Calculated properties

* AuAg₂CuIn₁₂ [Pmm2], +1.6% biaxial strain in the (100) plane, other dimensions held: PBEsol electronic DOS in a window of about ±0.4 eV centered on the Fermi energy 0.365 states/eV per atom, average in-plane normal stress (+ tensile, − compressive) 1.676 GPa
* B1 LiH, -1.5% uniaxial strain along [110]: MACE-MPA-0 (machine-learned potential) energy difference ΔE with respect to the unstrained lattice 0.575 meV per atom, uniaxial stress σ (positive in tension) -1.581 GPa
* LuTaO4 [Pmn21]: PBEsol lattice parameter a 3.966 angstrom, cell length b 6.472 angstrom, cell parameter along the c axis 9.797 angstrom, volumetric mass density 5.545 g/cm3, mean nearest-neighbour distance 1.929 angstrom [lab value: LuTaO4 (phase not stated): density = 9.75 g/cm³]
* anatase (TiO₂), started as anatase: GFN1-xTB (tight binding) mean atomic volume 10 Å^3/atom [lab value: volume = 11.36 Å³/atom (diffraction)]
* Co [Fm-3m]: SCAN mean atomic volume 11 Å^3/atom [lab value: volume = 11.17 Å³/atom (diffraction)]
* BiNbBr₈ [C2/m], +0.75% biaxial strain in the (001) plane: PBE+D3(BJ) calculated direct band gap 0.378 eV
* InVN₂Cl₂ [Cm]: PET-MAD-S 1.6+D3(BJ) (machine-learned potential) lowest Γ-point phonon frequency excluding acoustic modes (imaginary reported as negative) 82.46 cm^-1
* NbMo₃N₄ [P-6m2]: PET-MAD-S 1.6 (machine-learned potential) (remark: without LO-TO splitting) maximum zone-center phonon frequency (no LO-TO splitting) 621 cm^-1
* Na2KScF6 [Fm-3m]: SevenNet-l3i5 (machine-learned potential) mean atomic volume 18 Å^3/atom
* SiO2 [Ima2]: PBEsol mean atomic volume 18 Å^3/atom [lab value: SiO2 (P3221): volume = 13.03 Å³/atom (diffraction)]
* Pt2AgNiSi4 [Pm]: MACE-MPA-0 (machine-learned potential) G_VRH 43.91 GPa, polycrystalline Young's modulus (Hill) 119.0 GPa, Poisson's ratio (Voigt–Reuss–Hill average) 0.355, polycrystalline longitudinal sound velocity 4.585 km s⁻¹, transverse wave speed c_T in a polycrystalline solid 2.171 km s⁻¹, elastic Debye temperature θ_D 295.5 K
* SeI [Aea2]: HSE06@PBE calculated E_gap 1.7 eV
* B2 RuAl [Pm-3m]: revPBE (remark: without LO-TO splitting) maximum zone-center phonon frequency (no LO-TO splitting) 309 cm^-1
* GeSi3 [R3m], +2.4% biaxial strain in the (0001) plane: Tersoff (force field) mean atomic volume 21 Å^3/atom
* TaNbC [P3m1], +3% biaxial strain in the (11-20) plane: PW91 (remark: doubtful) average Fermi velocity 2.689 10⁵ m/s
* HfTi₃O₈ [P2], +2.25% biaxial strain in the (001) plane: PBE energy difference ΔE with respect to the unstrained lattice 9.828 meV per atom, average in-plane normal stress (+ tensile, − compressive) 6.404 GPa
* AgNiCu₂Al₄ [Pmmm], +4.5% biaxial strain in the (001) plane: PET-OMat-S (machine-learned potential) mean atomic volume 14 Å^3/atom
* ScTiN₂ [P4/mmm], at 15 GPa: PBEsol (remark: without LO-TO splitting) maximum zone-center phonon frequency (no LO-TO splitting) 658 cm^-1
* Ba2ZrTiO6 [Pmm2], at 3 GPa: PBE longest O bond length in the first coordination shell 2.125 angstrom, change in cell volume -2.135 %
* KTaO₃ [Cmcm]: HSE06@PBE calculated E_gap 5.9 eV [lab value: KTaO3 (cubic perovskite, Pm-3m): band gap = 3.62 eV (286 K, second of two analyses of same data, Faraday effect)]
* Fe₂GaP [P2₁]: MACE-MPA-0 (machine-learned potential) mean atomic volume 12 Å^3/atom
* NaCrSe₂ [C2/m]: PBE (remark: not the ground state) net spin moment 0.0 μB per atom [lab value: NaCrSe2 (R-3m): saturation moment per atom = 0.75 μB (single crystal, in a saturating field, 2 K, SQUID magnetometry)]
* Ti5RuAlC3 [R3m], +3% uniaxial strain along [0001]: LDA lattice parameter a 2.976 angstrom, cell parameter along the c axis 48.09 angstrom, volumetric mass density 5.448 g/cm3, mean nearest-neighbour distance 2.219 angstrom, shortest Al nearest-neighbour distance 2.907 angstrom, longest Al bond length in the first coordination shell 2.976 angstrom
* Pt2Si [I4/mmm]: PW91 electronic DOS in a window of about ±0.2 eV centered on the Fermi energy 0.253 states/eV per atom, average Fermi velocity 10.48 10⁵ m/s, free-carrier plasma energy averaged over all directions 7.039 eV, basal-plane Drude plasma energy ħω_p 5.908 eV, Drude plasma energy ħω_p along the c axis 8.879 eV, direction-averaged ρλ 11.31 10⁻¹⁶ Ω m²